{"formula": "MgTe", "sg": "P4_2/mnm", "expt.": "MgTe (P63mc): volume 33.00 Å³/atom (diffraction)", "xc": "PET-MAD-S 1.6+D3(BJ) (machine-learned potential)", "volume [Å³ per atom]": 35}
{"formula": "WCu2", "sg": "P6/mmm", "case": "using the TiCu2 cell parameters", "xc": "LDA", "remark": "doubtful", "mean Fermi velocity [10⁵ m/s]": 2.913}
{"formula": "YIn5Bi2O14", "sg": "C2/m", "xc": "PBEsol", "remark": "doubtful: the cell and its end members may not have kept one structure", "energy of mixing from Y3BiO7 and In3BiO7 in the Cmcm structure [meV/atom]": -13.14}
{"formula": "AlBP2", "sg": "P-4m2", "case": "using the AlBAs2 cell parameters", "xc": "PBEsol", "lowest optical phonon at the zone centre (negative if imaginary) [cm⁻¹]": 124.2}